Cu2GaAlO4 (space group P-3m1), neutral Ga-on-Cu antisite, 32-atom cell; HSE06 hybrid DFT; calculated largest energy gap near the Fermi level: 1.282 eV; calculated E_gap (HOMO-LUMO): 1.282 eV; vs observed: undoped CuAl0.5Ga0.5O2 (alloy, R-3m): band gap = 2.84 eV (optical absorption)
3R-LaCuO2, (11-20) surface plane, 5.7 Å thick film; HSE06 hybrid DFT; calculated energy gap: 3.01 eV
Ca2Si (space group Fm-3m), (111) surface, 4.1 Å film; r2SCAN meta-GGA; average nearest-neighbor distance ⟨dNN⟩: 3.099 angstrom; extent of the slab's atomic coordinates along the surface normal: 2.042 angstrom; min. internuclear distance: 3.099 angstrom
GeSe2 (space group #122); HSE06 hybrid DFT; calculated energy gap: 2.49 eV; vs observed: GeSe2 (amorphous, glass): optical gap = 2.24 eV (approximate)
BAs, slab cut parallel to the (110) plane, ~14 Å thick; r2SCAN meta-GGA; conduction band minimum below the vacuum level: 4.72 eV
CoS2 (space group Pa-3); optB88-vdW; electronic density of states near the Fermi level (within about 0.4 eV): 0.559 states/eV per atom; DOS spin polarization near EF: 26.33 %; largest local spin magnetic moment μ_spin: 0.728 μ_B; vs observed: ordered moment = 0.9 μB (pyrite type, for Co, neutron diffraction and NMR)
CdZnTe2 (space group #156), Se-for-Te substitution (Se(Te)) (next to 3 Cd and 1 Zn), 1 out of 18; DFT (PBEsol); cell length a: 4.408 angstrom; c-axis length: 7.291 angstrom; average bond length at the dopant site (4 nearest neighbors): 2.597 angstrom; ΔV/V (per-atom volumes): -1.062 %
CuRu3 (space group Pm-3m); DFT (PBEsol); calculated density: 11.68 g/cc; average nearest-neighbor distance ⟨dNN⟩: 2.641 angstrom; cell length a: 3.736 angstrom; mean separation ⟨d⟩ between copper and its 12 closest neighbors: 2.641 angstrom; mean separation ⟨d⟩ between ruthenium and its 12 closest neighbors: 2.641 angstrom
alpha-PbO2-type GeO2, Ag-for-Ge substitution (Ag(Ge)), 1 out of 8; HSEsol; calculated largest energy gap near the Fermi level: 1.344 eV; calculated E_gap (HOMO-LUMO): 1.076 eV; total magnetic moment per cell: 1 μ_B; largest local spin magnetic moment μ_spin: 0.351 μ_B; vs observed: undoped GeO2 (rutile, P42/mnm): band gap = 4.68 eV (10 K, optical absorption)
MgPb (space group #51); PBE+D3(BJ) (remark: doubtful); electronic density of states near the Fermi level (within about 0.2 eV): 0.378 states/eV per atom
BaSrHfZrO6 (space group P2/m); DFT-LDA (remark: doubtful: it includes the strain energy of another functional's geometry); mixing enthalpy with respect to Cmmm BaSrZr2O6 and Cmmm BaSrHf2O6: 0.510 meV/atom
NbPS (space group #71), neutral P self-interstitial (P(i)), supercell size: 30 atoms; DFT (PBEsol); electronic density of states near the Fermi level (within about 0.4 eV): 0.435 states/eV per atom
In2Al2As3P (space group #42), neutral P vacancy (V(P)), supercell size: 40 atoms, reference: pure elements; PET-OMAD-S (machine-learned potential); E_form: 2.65 eV
GeTiO3, Sb-for-Ge substitution (Sb(Ge)) in a sheet, 25% Sb substitution; HSE06 hybrid DFT (remark: doubtful); ionization potential (IP): 4.04 eV
monoclinic NaOH, (010) surface plane, 5.1 Å thick film; DFT-LDA; calculated lowest direct band-gap energy E_dir: 2.465 eV
Mg4Si3GeN8 (space group #1); DFT-LDA; volume: 10.7 Å3/atom
YSc2InN4 (space group I4/mmm), Hf substituting for Sc, 1 in 8; DFT (PBEsol); energy of substitution: 0.07 eV
PtAu (space group #123), (101) surface plane, 3.7 Å thick film; DFT (PBEsol); electronic density of states near the Fermi level (within about 0.2 eV): 1.348 states/eV per atom
CdHgBr4 (space group #115), Al-for-Cd substitution (Al(Cd)), +2% biaxial strain in the (001) plane, 1/4 doping; PBE+D3(BJ); calculated largest energy gap near the Fermi level: 1.446 eV; calculated E_gap (HOMO-LUMO): 0.000 eV
WGeSi (space group #107), (110) surface plane, 11.5 Å thick film; DFT (PBE); electronic density of states near the Fermi level (within about 0.2 eV): 0.616 states/eV per atom
KNa3Au8 (space group #156); DFT (PBE); enthalpy of formation: -0.34 eV/atom
InAlN2 (space group #166), (11-20) surface plane, 7.7 Å thick film; DFT (PBEsol); specific surface energy: 2.07 J/m²
hcp Ni (space group P63/mmc), (10-10) surface, 16.9 Å film; r2SCAN meta-GGA; work function: 4.77 eV; vs observed: Ni (phase not stated): work function = 5.15 eV (clean surface in vacuum)
Pb2TeS (space group #123), (110) surface plane, 6.3 Å thick film; r2SCAN meta-GGA; calculated energy gap: 1.13 eV